DFT results

intermetallic BaIr₂Al₉ (space group P6/mmm, #191) | r2SCAN | rigidity modulus: 61.0 GPa | modulus of elasticity in tension: 150 GPa | lateral contraction ratio ν: 0.23 | crystallographic density Dx: 5.45 g/cm3 | bulk modulus: 93.2 GPa | universal anisotropy index A^U: 0.14
PrMnSi2 (space group Cmcm) | r2SCAN | rigidity modulus: 66.9 GPa | modulus of elasticity in tension: 158 GPa | lateral contraction ratio ν: 0.18 | crystallographic density Dx: 5.54 g/cm3 | bulk modulus: 82.8 GPa | universal anisotropy index A^U: 0.21
PdAu2Ga3 (space group Pmc21) | r2SCAN | rigidity modulus: 38.6 GPa | modulus of elasticity in tension: 104 GPa | lateral contraction ratio ν: 0.35 | crystallographic density Dx: 11.7 g/cm3 | bulk modulus: 118 GPa | universal anisotropy index A^U: 1.7
NiAgAs₂ (nickel silver arsenide) (space group P3̄m1, #164) | r2SCAN | rigidity modulus: 19.6 GPa | modulus of elasticity in tension: 55.3 GPa | lateral contraction ratio ν: 0.41 | crystallographic density Dx: 7.67 g/cm3 | bulk modulus: 102 GPa | universal anisotropy index A^U: 2.2
RuGe4P4 (space group P1) | r2SCAN | rigidity modulus: 84.1 GPa | modulus of elasticity in tension: 202 GPa | lateral contraction ratio ν: 0.20 | crystallographic density Dx: 5.24 g/cm3 | bulk modulus: 113 GPa | universal anisotropy index A^U: 0.52
Cr₆CN₂ (space group P3̄1m, #162) | r2SCAN | rigidity modulus: 131 GPa | modulus of elasticity in tension: 312 GPa | lateral contraction ratio ν: 0.20 | crystallographic density Dx: 6.27 g/cm3 | bulk modulus: 171 GPa | universal anisotropy index A^U: 0.07
CaZnSi (calcium zinc silicide) (space group P6₃/mmc, #194) | r2SCAN | rigidity modulus: 49.5 GPa | modulus of elasticity in tension: 117 GPa | lateral contraction ratio ν: 0.18 | crystallographic density Dx: 3.51 g/cm3 | bulk modulus: 56.1 GPa | universal anisotropy index A^U: 0.74
intermetallic NiIr₂Zn₅ (space group I4/mmm, #139) | r2SCAN | rigidity modulus: 47.0 GPa | modulus of elasticity in tension: 130 GPa | lateral contraction ratio ν: 0.38 | crystallographic density Dx: 12.2 g/cm3 | bulk modulus: 184 GPa | universal anisotropy index A^U: 20
V₅W₅Si₆ (vanadium tungsten silicide) (space group Amm2, #38) | r2SCAN | rigidity modulus: 145 GPa | modulus of elasticity in tension: 365 GPa | lateral contraction ratio ν: 0.26 | crystallographic density Dx: 10.4 g/cm3 | bulk modulus: 248 GPa | universal anisotropy index A^U: 0.06
A15 Zr3Sn (space group Pm-3n) | r2SCAN | rigidity modulus: 48.3 GPa | modulus of elasticity in tension: 126 GPa | lateral contraction ratio ν: 0.30 | crystallographic density Dx: 7.28 g/cm3 | bulk modulus: 106 GPa | universal anisotropy index A^U: 0.44
intermetallic ZrCrAl₅ (space group P4/mmm, #123) | r2SCAN | rigidity modulus: 66.1 GPa | modulus of elasticity in tension: 162 GPa | lateral contraction ratio ν: 0.23 | crystallographic density Dx: 3.84 g/cm3 | bulk modulus: 98.1 GPa | universal anisotropy index A^U: 0.47
SrAgScSe₂S (space group Cmcm, #63) | r2SCAN | rigidity modulus: 30.0 GPa | modulus of elasticity in tension: 76.5 GPa | lateral contraction ratio ν: 0.27 | crystallographic density Dx: 5.16 g/cm3 | bulk modulus: 56.3 GPa | universal anisotropy index A^U: 0.19
Ca5YIn6 (space group Immm) | r2SCAN | rigidity modulus: 23.3 GPa | modulus of elasticity in tension: 59.0 GPa | lateral contraction ratio ν: 0.26 | crystallographic density Dx: 4.85 g/cm3 | bulk modulus: 41.5 GPa | universal anisotropy index A^U: 3.1
Sc₂ZrNbN₄ (scandium zirconium niobium nitride) (space group P2/m, #10) | r2SCAN | rigidity modulus: 170 GPa | modulus of elasticity in tension: 416 GPa | lateral contraction ratio ν: 0.23 | crystallographic density Dx: 6.07 g/cm3 | bulk modulus: 252 GPa | universal anisotropy index A^U: 0.12
Sc₄AsSe₄ (space group I4/m, #87) | r2SCAN | rigidity modulus: 46.2 GPa | modulus of elasticity in tension: 113 GPa | lateral contraction ratio ν: 0.22 | crystallographic density Dx: 4.69 g/cm3 | bulk modulus: 66.4 GPa | universal anisotropy index A^U: 0.36
zinc-blende ZnSe (space group F-43m) | r2SCAN | rigidity modulus: 30.1 GPa | modulus of elasticity in tension: 78.2 GPa | lateral contraction ratio ν: 0.30 | crystallographic density Dx: 5.27 g/cm3 | bulk modulus: 65.2 GPa | universal anisotropy index A^U: 0.80; vs experiment: shear modulus = 28.9 GPa (polycrystal, ultrasonic pulse-echo overlap), Young's modulus = 71 GPa (298 K, Irtran 4), Poisson's ratio = 0.28 (sphalerite, CVD material), density = 5.261 g/cm³ (zincblende), bulk modulus = 59.5 GPa (cubic, single crystal, 298 K, from single-crystal elastic constants at constant E)
Y₈As₄P₃S (space group R3̄m, #166) | r2SCAN | rigidity modulus: 62.0 GPa | modulus of elasticity in tension: 150 GPa | lateral contraction ratio ν: 0.21 | crystallographic density Dx: 5.00 g/cm3 | bulk modulus: 87.2 GPa | universal anisotropy index A^U: 0.39
intermetallic Nb₆WPd (space group I4/mmm, #139) | r2SCAN | rigidity modulus: 62.9 GPa | modulus of elasticity in tension: 171 GPa | lateral contraction ratio ν: 0.36 | crystallographic density Dx: 10.1 g/cm3 | bulk modulus: 198 GPa | universal anisotropy index A^U: 0.04
Sc5ON4 (space group Immm) | r2SCAN | rigidity modulus: 162 GPa | modulus of elasticity in tension: 385 GPa | lateral contraction ratio ν: 0.19 | crystallographic density Dx: 4.37 g/cm3 | bulk modulus: 209 GPa | universal anisotropy index A^U: 0.01
intermetallic Sr₃Pd₄Ga₄ (space group I4̄3m, #217) | r2SCAN | rigidity modulus: 30.8 GPa | modulus of elasticity in tension: 81.3 GPa | lateral contraction ratio ν: 0.32 | crystallographic density Dx: 6.61 g/cm3 | bulk modulus: 76.3 GPa | universal anisotropy index A^U: 0.25
LaRh₅Si₂ (lanthanum rhodium silicide) (space group Immm, #71) | r2SCAN | rigidity modulus: 66.7 GPa | modulus of elasticity in tension: 178 GPa | lateral contraction ratio ν: 0.33 | crystallographic density Dx: 9.17 g/cm3 | bulk modulus: 178 GPa | universal anisotropy index A^U: 0.59
La₂ZnPdO₆ (lanthanum zinc palladium oxide) (space group R3̄, #148) | r2SCAN | rigidity modulus: 57.5 GPa | modulus of elasticity in tension: 155 GPa | lateral contraction ratio ν: 0.34 | crystallographic density Dx: 7.33 g/cm3 | bulk modulus: 164 GPa | universal anisotropy index A^U: 0.29
Sc3HfC2Se2 (space group P3m1) | r2SCAN | rigidity modulus: 97.8 GPa | modulus of elasticity in tension: 236 GPa | lateral contraction ratio ν: 0.21 | crystallographic density Dx: 6.34 g/cm3 | bulk modulus: 134 GPa | universal anisotropy index A^U: 0.00
Ba4AgTa3O12 (space group Im-3m) | r2SCAN | rigidity modulus: 65.7 GPa | modulus of elasticity in tension: 171 GPa | lateral contraction ratio ν: 0.30 | crystallographic density Dx: 7.93 g/cm3 | bulk modulus: 144 GPa | universal anisotropy index A^U: 0.14